DFT results

formula, space group, case, functional, remark, formation energy [eV/atom], expt.
Zr2Mn2Co2SnPb, #115, "(1,1) superlattice", rev-vdW-DF2, not the ground state; doubtful: it includes the strain energy of another functional's geometry, -0.03, -
Ga2Se2Te, #109, -, LDA, doubtful: it includes the strain energy of another functional's geometry, -0.45, -
NaLiTi2S4, P2/m, 1 + 1 superlattice, mBEEF, doubtful: it includes the strain energy of another functional's geometry, -1.50, -
V3Mo3Si2, #148, "(2,2) superlattice", r2SCAN, -, -0.50, -
TaTiSi2, #26, "(2,2) superlattice", PBEsol, -, -0.68, -
V2B3, #63, -, RPA@r2SCAN, -, -0.78, formation enthalpy -345.18 kJ/mol (298 K)
CaLaCu2Si4, Amm2, -, PET-OMat-S (machine-learned potential), -, -0.49, -
Zr6CdIn, #210, "(2,2) superlattice", PET-OMAD-S (machine-learned potential), -, -0.18, -
IrRuO4, #14, "(1,1) superlattice", r2SCAN, -, -1.02, -
KAlO2, #194, -, MACE-MPA-0 (machine-learned potential), -, -2.46, "KAlO2 (Pbca): formation enthalpy -1141 kJ/mol, or -2.956 eV/atom (298 K)"
FeNi2W, #123, -, LDA, doubtful: it includes the strain energy of another functional's geometry, -0.11, -
cubic CaSiO3 perovskite, #221, -, PBEsol, -, -2.96, "CaSiO3 (wollastonite, P-1): formation enthalpy -1630 kJ/mol (298 K, derived from reaction equilibria, phase equilibrium experiments)"
Zr4SiGe, P4/mbm, 2 + 2 superlattice, HSE06, -, -0.86, -
Ag2SnAsP, #13, "(2,2) superlattice", r2SCAN, -, 0.12, -
Hf2MnIr, Fm-3m, -, RPA@PBEsol, doubtful: it includes the strain energy of another functional's geometry, -0.66, -
Mo4IrRhCo2, #123, "(1,1) superlattice", PET-OMat-S (machine-learned potential), -, -0.09, -
ordered Ba0.5Sr0.5S3, #7, "(2,2) superlattice", r2SCAN, -, -1.25, -
ordered SnZn0.5Cd0.5Te2, #156, "(1,1) superlattice", optPBE-vdW, -, -0.24, -
ordered CaHf0.5Ti0.5Sb2, #10, "(1,1) superlattice", PET-OMat-S (machine-learned potential), -, -0.67, -
Mn2Mo2Fe, #83, "(1,1) superlattice", r2SCAN, doubtful: it includes the strain energy of another functional's geometry, 0.25, -
Pb2CdSnSe2S2, #6, "(3,3) superlattice", r2SCAN, -, -0.59, -
Ni4CuAgPb2, Pmm2, 1 + 1 superlattice, PBEsol, -, 0.15, -
RuPtCoNi2Al3, #160, "(1,1) superlattice", MS0, doubtful: it includes the strain energy of another functional's geometry, -0.66, -
ScSb, P63/mmc, -, r2SCAN, -, -1.13, "ScSb (Fm-3m): formation enthalpy -224 kJ/mol, or -1.161 eV/atom (298 K, direct synthesis calorimetry)"
In8BiSb, #164, "(2,2) superlattice", MACE-MPA-0 (machine-learned potential), -, 0.03, -
MoP, #62, -, PBEsol, -, -0.68, -
Mn2PtNi3, #123, -, PBEsol, -, -0.01, -
LaAgIn3, #107, -, LDA, doubtful: it includes the strain energy of another functional's geometry, -0.40, -
CsKNbVN4, #216, "(1,1) superlattice", r2SCAN, -, -0.98, -
ordered TiTaGe0.5Si0.5, #99, -, r2SCAN+rVV10, doubtful: it includes the strain energy of another functional's geometry, -0.55, -
MgPtGa, #194, -, HSE06, doubtful: it includes the strain energy of another functional's geometry, -0.79, -
ZrTaNbN, #11, "(2,2) superlattice", BEEF-vdW, doubtful: it includes the strain energy of another functional's geometry, -0.81, -